Simulation summary

DFT-LDA predicts that Fe4Co [#166] (remark: doubtful) has a density of states within about 0.2 eV of the Fermi energy of 1.621 states/eV per atom. DFT (PBE) predicts that CaAgAs [#189] (-1.6% biaxial strain in the (0001) plane) has a strain along the (0001) plane normal of 1.141 %. AM05 predicts that HfSiC2 [#156] (+1% uniaxial strain along [0001]) has a CBM effective mass of 0.35 m0. DFT (PBE) gives VAl3O6 [R3] (-2% biaxial strain in the (0001) plane) a unit-cell parameter a of 4.790 Å, a c of 13.48 Å, a mass density of 4.239 g/cc, an average distance from each atom to its closest neighbor of 1.868 Å, a shortest bond length from O to its first coordination sphere of 1.842 Å and a distance from O to its farthest first-shell neighbor of 2.061 Å. PET-OMat-S (machine-learned potential) gives Ta4VN5 [P-6m2] a softest optical mode frequency at q = 0 (negative if unstable) of 74.41 cm^-1. DFT (PBE) predicts that TiTaGe2Si2 [#5] (remark: doubtful: it includes the strain energy of another functional's geometry) has an E_form of -0.36 eV/atom. DFT-LDA predicts that hexagonal VB2 (remark: without LO-TO splitting) has a top zone-centre optical mode of 967 cm^-1. DFT (PBE) gives rock-salt KCl [Fm-3m] a Hill-averaged shear modulus GH of 9.25 GPa, an E_Hill of 23.38 GPa, a stiffness matrix element C11 of 36.74 GPa, a stiffness matrix element C12 of 6.34 GPa and a stiffness matrix element C44 of 6.56 GPa. When it is measured, the shear modulus is 9.4 GPa (295 K, Voigt-Reuss-Hill average of measured elastic constants), the Young's modulus is 25 GPa (cubic, polycrystal, 293 K), the C11 is 40.8 GPa (295 K), the C12 is 6.9 GPa (sylvite, single crystal, 298 K) and the C44 is 6.2 GPa (rock-salt, single crystal, 293 K). SevenNet-0 (machine-learned potential) predicts that Mg3N2O8 [#14] has a softest optical mode frequency at q = 0 (negative if unstable) of 102.6 cm^-1. SevenNet-l3i5 (machine-learned potential) predicts that SrFeCO2 [P4/mmm] has a Hill-averaged shear modulus GH of 36.73 GPa, an E_Hill of 102.0 GPa, a stiffness matrix element C11 of 167.8 GPa, a stiffness matrix element C12 of 166.6 GPa, a stiffness matrix element C13 of 80.00 GPa and a stiffness matrix element C33 of 400.5 GPa. rev-vdW-DF2 gives Nb2Mo2CAs3 [P3m1] an average volume per atom of 15.2 Å^3/atom. SevenNet-l3i5 (machine-learned potential) predicts that ordered In0.5Ga0.5Te [#140] (at 4 GPa, started as P4/ncc) has an average volume per atom of 27.4 Å^3/atom. DFT-LDA predicts that Sc2ZrAs2S2 [#47] has an E_form of -1.52 eV/atom. DFT (PBE) predicts that Sc2InHf2N5 [R-3m] (+2% uniaxial strain along [11-20]) has a strain energy per atom of 4.785 meV atom⁻¹ and a uniaxial stress (+ tensile, − compressive) of 5.883 GPa. DFT (PBEsol) predicts that Cs2AuMnCl6 [#164] (remark: doubtful: it includes the strain energy of another functional's geometry) has an E_form of -1.22 eV/atom. DFT (PBE) gives Si4C3Ge [#156] (at 4.5 GPa) a density of states within about 0.2 eV of the Fermi energy of 0.222 states/eV per atom. PET-OMat-S (machine-learned potential) predicts that Au2InAs [Pmn21] has an E_form of -0.04 eV/atom. DFT (PBE) predicts that RbNi4In2 [I4/mcm] has a net spin moment of 0.00 μB per atom. WC predicts that Mn6AlBSb [#174] (spins alternating (0001) planes) has a theoretical electronic band gap of 0.00 eV. DFT (PBEsol) gives a sheet of Hf2ZrTi2S10 (+1% uniaxial strain in its plane, at right angles to a shortest lattice vector, other dimensions held) an average distance from each atom to its closest neighbor of 2.453 Å, a thickness between the outermost atoms of 2.875 Å, a shortest bond length from S to its first coordination sphere of 2.432 Å and a distance from S to its farthest first-shell neighbor of 2.546 Å. DFT (PBE) gives LaAgPbSb [P4/nmm] (+4.5% biaxial strain in the (110) plane) a density of states within about 0.2 eV of the Fermi energy of 0.622 states/eV per atom, a strain energy per atom of 28.22 meV atom⁻¹ and a mean biaxial stress (tension positive) of 3.350 GPa. PET-OMAD-S (machine-learned potential) gives Ba2BiTaO6 [C2/m] (+1% biaxial strain in the (001) plane, other dimensions held) a strain energy per atom of 2.629 meV atom⁻¹ and a mean biaxial stress (tension positive) of 2.652 GPa. DFT (PBE) predicts that a sheet of ordered W0.25Mo0.75O3 (+1% biaxial strain in its plane) (remark: doubtful) has an IP of 8.67 eV. DFT (PBEsol) gives Pb2GaSbO6 [#123] an average volume per atom of 12.5 Å^3/atom. optB88-vdW gives YAlGa2N4 [R3m] a harmonic average of the effective mass of holes over crystal directions of 0.670 m0. DFT (PBEsol) predicts that ScNbGa2Sb2 [Amm2] has a density of states within about 0.2 eV of the Fermi energy of 0.356 states/eV per atom. r²SCAN+rVV10 gives V2Se3Te [P3m1] a density of states within about 0.2 eV of the Fermi energy of 0.476 states/eV per atom, a near-EF spin polarization of 67.06 % and a highest spin magnetic moment among all atomic sites of 1.351 Bohr magnetons. DFT (PBEsol) gives Sn5C3 [#6] (at 3 GPa) an average volume per atom of 18.0 Å^3/atom. DFT (PBEsol) predicts that karelianite (V2O3) has a highest spin magnetic moment among all atomic sites of 1.018 Bohr magnetons. When V2O3 (R-3c) is measured, the ordered moment is 1.2 μB (for V). DFT (PBE) predicts that Sc2InGaN4 [#139] (+1.5% biaxial strain in the (001) plane) has an average volume per atom of 11.7 Å^3/atom. DFT (PBE) gives Ba2TiSnO6 [#123] (-1% biaxial strain in the (001) plane) an average volume per atom of 13.7 Å^3/atom. TASK gives hexagonal Na3Sb [#194] (at 1.5 GPa) a theoretical smallest valence-to-conduction band gap at the same k-point of 2.380 eV. Experiment gives Na3Sb (hexagonal, Na3As type, P63/mmc) a band gap of 1.1 eV (n-type).